First-principles data

compound & symmetry & system & theory & remark & result & measured \\
\hline
Ag2Mo2O7 & P-1 & - & BLYP & it relaxed far from the starting structure & static k value 14.7 & static permittivity = 13.3 (ceramic, microwave, sintered at 460 C) \\
orthorhombic AlO$_3$Sm & - & - & r2SCAN+D3 & - & heat of formation -3.67 eV per atom & formation enthalpy = -1790 kJ/mol (perovskite, 298 K) \\
tetragonal PtS & - & using the r²SCAN-relaxed structure & DD-RSH-CAM with spin-orbit coupling & - & theoretical direct gap E$_g$^dir 1.64 eV & optical gap = 1.4 eV (at an unstated temperature, by diffuse reflectance) \\
Cs$_2$HgS$_8$Sn$_3$ & #19 & - & r2SCAN+D4 & - & unit cell dimension a 7.724 Å; unit cell dimension b 12.414 Å; c 18.023 Å & a = 7.667, b = 12.341, c = 17.901 Å (293 K, diffraction, on the paper's own axes) \\
ZB AsGa & - & - & revPBE+D3 & - & TO phonon wavenumber at the Brillouin zone centre 269 cm⁻¹ & zone-centre TO phonon = 268.2 cm⁻¹ (300 K, FTIR reflectivity fit) \\
K3YF6 & P21/c & - & B3LYP & without LO-TO splitting & maximum zone-center phonon frequency (no LO-TO splitting) 454 cm⁻¹ & - \\
F$_3$Sb & #40 & - & optB86b-vdW & - & average volume per atom 16.0 Å³/atom & volume = 16.76 Å³/atom (diffraction) \\
B$_4$W & #194 & - & PBE0 & - & modulus of elasticity in shear (isotropic) 230 GPa; tensile modulus (isotropic) 556 GPa; orientation-averaged Poisson's ratio 0.207; single-crystal elastic constant C11 591 GPa; single-crystal elastic constant C12 139 GPa; single-crystal elastic constant C13 101 GPa & - \\
Bi$_{12}$GeO$_{20}$ & #197 & - & r2SCAN0 & - & theoretical direct gap E$_g$^dir 5.08 eV & - \\
Cr$_2$O$_4$Zn & #227 & - & PBE0 & - & highest Γ phonon frequency (with NAC) 723 cm⁻¹ & - \\
bismoclite (BiClO) & - & - & B3LYP & it relaxed far from the starting structure; the highest polar mode's & TO phonon wavenumber at the Brillouin zone centre 503 cm⁻¹ & - \\
Ni$_2$Sc & #227 & - & r2SCAN+D3 & - & unit cell dimension a 6.809 Å & a = 6.906 Å (diffraction) \\
Er-211 (BaCuEr$_2$O$_5$) & - & - & r2SCAN+rVV10 & 4f moments left out & spin moment per Cu atom 0.63 μ_B & - \\
B2 YIr & Pm-3m & - & optB86b-vdW & - & spin moment per Ir atom 0.00 μ_B & - \\
rock-salt LaS & - & - & RPBE & - & K$_0$ 74 GPa & bulk modulus = 83 GPa (fcc) \\
TiOBr & Pmmn & on the r2SCAN+U+rVV10 structure & HSE06 & - & theoretical band gap 2.20 eV & band gap = 2.0 eV (single crystal, transmittance edge) \\